Calculations on BaCaTi2O6 (space group Fm-3m) (+1.2% (001) biaxial strain) with PBEsol yield an energy relative to the unstrained cell of 3.633 meV/atom and a mean in-plane stress, positive in tension of 4.222 GPa.
With PET-OMat-S (machine-learned potential), we obtain for Sn5Ge11 (space group Pm) (+0.8% (001) biaxial strain) an energy relative to the unstrained cell of 1.181 meV/atom and a mean in-plane stress, positive in tension of 0.841 GPa.
Calculations on rhombohedral BiAlO3 (space group R3c) (+3.6% shear deformation between [0001] and [1-100]) with PBE+SOC yield a calculated band gap of 2.49 eV.
Calculations on BaSrCrBiO6 (space group F-43m) with PBE yield a density of states within about 0.2 eV of the Fermi level of 0.551 states/eV per atom, a spin polarisation near the Fermi level of 95.29 % and a largest spin moment on one atom of 0.955 μB.
Calculations on Sr5NiSn3O12 (space group P31m) with r2SCAN yield a magnetic moment of 0.10 μB per atom.
With PET-OMat-S (machine-learned potential), we obtain for HfZr3Si4 (space group Pm) (+3.6% shear deformation between [100] and [010]) an energy relative to the unstrained cell of 5.023 meV/atom and a shear stress of 2.568 GPa.
With r2SCAN, we obtain for rock-salt SiC (space group Fm-3m) a volume of 8.2 Å³ per atom. Experiment gives SiC (51-layer polytype, R3m) a volume of 10.34 Å³/atom (diffraction).
With PET-OMAD-S (machine-learned potential), we obtain for W3Mo5 (space group C2/m) (+6.75% shear strain between [001] and [010]) an energy relative to the unstrained cell of 24.72 meV/atom and a shear stress of 7.633 GPa.
Calculations on Ba2PbTiO6 (space group Fm-3m) with PBE0 yield a calculated band gap of 3.33 eV.
With PBEsol, we obtain for NiCu (space group P63/mmc) (remark: doubtful) a density of states within about 0.2 eV of the Fermi level of 0.857 states/eV per atom.
Calculations on Mg6Se5Te (space group P3m1) with PBE yield a static dielectric constant of 7.6.
With PET-OMAD-S (machine-learned potential), we obtain for ZrSi5C3Ge3 (space group P3m1) (remark: without LO-TO splitting) a highest zone-center phonon of 756 cm⁻¹.